Task: estimate the DFT-PBE result for Nb2W3Mo2 (space group R3m).
Answer: N(E) within ~0.4 eV of E_F 0.467 states/eV per atom

Task: estimate the PBE+D3(BJ) result for tetragonal AlGa₂As₃ (space group I4̄m2).
Answer: volume per atom 23 Å^3/atom

Q: What does DFT-PBEsol give for orthorhombic ordered In₀.₅Ga₀.₅Sb(100) surface (space group Pmn2₁) (4.4 Å thick film)?
A: The VBM depth below vacuum is 5.1 eV.

Task: estimate the PBE+D3(BJ) result for rhombohedral Bi₂Te₂Se (space group R3̄m) (remark: doubtful: the gap is so narrow that the bands may be crossed or inverted).
Answer: calculated VBM–CBM gap 0.0 eV
Measurements on it find a band gap of 0.3 eV (kawazulite, rhombohedral tetradymite-type, single crystal, 295 K, infrared reflectance with Kramers-Kronig analysis).

Q: What does DFT (LDA) give for NiPO3 (space group C2/m) (remark: not the ground state)?
A: The largest on-site spin moment is 1.506 Bohr magnetons.

Task: estimate the DFT-PBEsol result for a Sn-for-Al substitution (site 3 of 4) in monoclinic Ga₃Al₄As₄Sb₃ (space group Cm) (on 1 of 12 sublattice sites).
Answer: lattice parameter a 7.228 Å, cell parameter along the b axis 4.174 Å, c-axis lattice parameter 23.93 Å, average distance from the dopant site to its 4 nearest neighbors 2.755 Å and per-atom volume change ΔV/V_0 1.396 %

Task: estimate the DFT-HSE06 result for trigonal Sn₃S₅Se (space group P3m1).
Answer: calculated largest spacing between adjacent energy levels near the Fermi level 1.483 eV and calculated electronic gap between occupied and empty levels 1.483 eV

Q: What does DFT-PBE give for a neutral As vacancy (next to 3 La and 3 Sb) in LaSb2As3 (space group P-6m2) (24-atom cell)?
A: The average outward movement of the atoms coordinating the defect site is -0.053 Å and the largest displacement of a host atom is 0.415 Å.

Task: estimate the HSE06@PBE result for trigonal GaAl₂P₃(112̄0) surface (space group P3m1) (5.8 Å thick film).
Answer: CBM depth below vacuum 4.9 eV

Task: estimate the PBE+rVV10L result for hexagonal ZrN (space group P6₃/mmc).
Answer: calculated VBM–CBM gap 0.0 eV
As measured, ZrN (NaCl type, Fm-3m) has a band gap of 0 eV (a metal, no gap).

Q: What does PET-OMat-S (machine-learned potential) give for TiTaSiGe (space group Pmn21)?
A: The volume per atom is 16 Å^3/atom.

Q: What does HSEsol give for rhombohedral SnPbSTe (space group R3m)?
A: The calculated VBM–CBM gap is 0.6 eV.

Q: What does DFT-PBEsol give for trigonal Cs₂LiGaF₆ (space group P3̄m1)?
A: The calculated largest spacing between adjacent energy levels near the Fermi level is 6.423 eV and the calculated electronic gap between occupied and empty levels is 6.423 eV.

Q: What does PBE+D3(BJ) give for a 2D sheet of trigonal VSSe (space group P3m1) (1L nanosheet) (remark: doubtful)?
A: The work function Φ is 5.4 eV.

Task: estimate the DFT-PBEsol result for 2H-Au (remark: doubtful).
Answer: N(E) within ~0.4 eV of E_F 0.258 states/eV per atom

Task: estimate the DFT-PBEsol result for orthorhombic ordered Ta₀.₅Nb₀.₅P (space group Pmm2) (remark: without LO-TO splitting).
Answer: highest-frequency Γ mode without LO–TO splitting 402 cm^-1